First-principles data

* Mg5Zn2O7 (space group C2/m), -1.5% biaxial strain in the (100) plane: GGA-PBE atomic volume 9.6 Å³/atom
* GaAlNP (space group P3m1, No. 156), -2% biaxial strain parallel to (0001): LDA atomic volume 14.3 Å³/atom
* Sc₈InGaAl₂N₁₂ (space group P1̄, No. 2), -1.5% biaxial strain parallel to (001): PET-OMat-S (machine-learned potential) atomic volume 10.8 Å³/atom
* tantalum molybdenum zinc germanide Ta₃Mo₃ZnGe (space group R3, No. 146): PET-OMAD-S (machine-learned potential) (remark: without LO-TO splitting) maximum zone-center phonon frequency (no LO-TO splitting) 252 cm-1
* FeCoPtNi intermetallic (space group Pmm2, No. 25), under uniaxial strain of +0.8% in the [010] direction: vdW-DF-C09 magnetic moment per atom 1.36 Bohr magnetons per atom; vs experiment: unstrained Fe0.25Co0.25Ni0.25Pt0.25 (alloy, Fm-3m): saturation moment per atom 1.456 μB (50 K, isothermal magnetization curve)
* scandium gallium aluminum oxide ScGaAl₂O₆ (space group R3, No. 146): GGA-PBE theoretical direct gap E_g,dir 4.507 eV
* RbGdMo2O8 (space group C2/c): PBE+U atomic volume 14.2 Å³/atom
* AlB2-type HfB₂: PET-MAD-S 1.6 (machine-learned potential) bulk modulus K 190 GPa; vs experiment: bulk modulus 282 GPa (powder, radial X-ray diffraction under pressure)